Simulation summary

1. triclinic copper metavanadate in P-1, No. 2: GGA-PBEsol largest spin moment on one atom 0.562 μB [expt.: ordered moment 0.7 μB (triclinic, for Cu, 0 K, powder neutron diffraction with NMR extrapolation)]
2. cubic strontium metasilicate in Pm-3m, No. 221, iridium dopant on a silicon site (Ir_Si), 1 in 8: r2SCAN+D3(BJ)-ATM (remark: doubtful: differences from other cells or methods may come from unequal k-meshes, smearings or other settings) largest spin moment on one atom 0.431 μB
3. triclinic FeRh2Se4 in P-1, No. 2: PBE0 largest spin moment on one atom 3.546 μB
4. CdCl2-type cobalt chloride, atomically thin sheet, 1 layer: DFT-LDA largest spin moment on one atom 2.381 μB
5. Rb2NaMnF6, (100) film, about 12 Å thick, with Cl for the outermost F: HSE06 hybrid DFT largest spin moment on one atom 3.618 μB
6. monoclinic MnZnF4 in P21/c, No. 14, (010) surface plane, 9.6 Å film: GGA-PBEsol (remark: not the ground state) largest spin moment on one atom 4.050 μB
7. W2MnB2 in P4/mbm, neutral O interstitial, 30-atom cell: HSEsol (remark: not the ground state; doubtful: the result may have an error that comes from the set-up or the analysis) largest spin moment on one atom 3.199 μB
8. monoclinic Hg5SSeTe3 in Cm, No. 8, neutral mercury vacancy defect (Vac_Hg) (next to 4 Te), 30-atom cell: DFT-LDA largest spin moment on one atom 0.000 μB
9. Sr3V2O8 in R-3m, Al substituting for V, 12.5% Al: GGA-PBEsol (remark: doubtful: the cell's symmetry or starting geometry may have kept it from a lower structure) largest spin moment on one atom 0.468 μB
10. CsCoCl3 in P63/mmc: HSE06 hybrid DFT largest spin moment on one atom 2.640 μB [expt.: ordered moment 3.11 μB (single crystal, for Co, neutron diffraction)]
11. trigonal SrNi2F6 in P-31m, No. 162: LDA+U largest spin moment on one atom 1.763 μB
12. MnCO3 in P2/c, (010) surface, 14.3 Å film: r2SCAN meta-GGA (remark: not the ground state) largest spin moment on one atom 4.431 μB